Within r2SCAN, CsLiS (cesium lithium sulfide) [No. 194] is found to have a formation energy of -1.33 eV/atom. Within PBEsol, half-Heusler MgPtSb is found to have a formation energy of -0.70 eV/atom. Sr₂Cu intermetallic [No. 140] was studied in HSE06 (remark: doubtful: it includes the strain energy of another functional's geometry), where its formation energy equals 0.03 eV/atom. TiSi₃C₄ [No. 156] was studied in r2SCAN, where its formation energy equals -0.28 eV/atom. Experiment gives TiAl (P4/mmm) a formation enthalpy of -70.2 kJ/mol. TiAl [Pnma] was studied in LDA (remark: doubtful: it includes the strain energy of another functional's geometry), where its formation energy equals -0.40 eV/atom. Ag2HgSnS2TeSe [Cm] was studied in MACE-MPA-0+D3(BJ) (machine-learned potential), where its formation energy equals -0.20 eV/atom. Within MS1, NiCu intermetallic [No. 141] (remark: doubtful: it includes the strain energy of another functional's geometry) is found to have a formation energy of 0.09 eV/atom. Within r2SCAN, CdGa₄As₄Te [No. 160] is found to have a formation energy of -0.41 eV/atom.